How well do first-principles methods describe CrVO4-type VPO4?

Volume: lab: 10.65 Å³/atom (diffraction) | calculated: r²SCAN+U 10.76 Å³/atom; PET-OMat-S (machine-learned potential) 11.31 Å³/atom; PBEsol 10.64 Å³/atom; PBE+U 11.29 Å³/atom; r2SCAN 10.7 Å³/atom; r²SCAN+U+rVV10 10.61 Å³/atom; PBE 11.02 Å³/atom; r²SCAN+rVV10 10.55 Å³/atom; HSE06 10.76 Å³/atom